Calculated properties

Crystal & Space group & Case & Functional & Remark & Result & experimental value \\
\hline
rhombohedral ordered Ge$_{0.125}$Si$_{0.875}$C & R3m, rhombohedral & - & GFN1-xTB (tight binding) & - & calculated band gap 2.1 eV & - \\
AlN & - & +1.6% (11$\bar{2}$0) biaxial strain & DFT (PBEsol) & - & volume 11 Å³/atom & unstrained AlN (P63mc): volume 10.43 Å³/atom (diffraction) \\
orthorhombic GeO$_{2}$ & Ima2, orthorhombic & - & DFT (PBEsol) & - & volume 19 Å³/atom & GeO2 (P42/mnm): volume 9.20 Å³/atom (diffraction) \\
Ni3B & Pnma & -1.2% uniaxial strain along [010] & PET-OMat-S (machine-learned potential) & - & volume 9 Å³/atom & unstrained Ni3B (Pnma): volume 9.48 Å³/atom (293 K, diffraction) \\
tetragonal BaHf$_{2}$O$_{6}$Pb & P4/mmm, tetragonal & - & PW91 & - & volume 15 Å³/atom & - \\
orthorhombic ordered Na$_{0.5}$Li$_{0.5}$TaO$_{3}$ & Cmmm, orthorhombic & - & MACE-MPA-0 (machine-learned potential) & - & bulk modulus 144 GPa & - \\
trigonal CdHgS$_{3}$Zn & P3m1, trigonal & - & DFT (PBE) & - & volume 24 Å³/atom & - \\
rhombohedral AlInO$_{3}$ & R3m, rhombohedral & - & DFT (PBE) & without LO-TO splitting & highest zone-center phonon frequency 632 cm-1 & - \\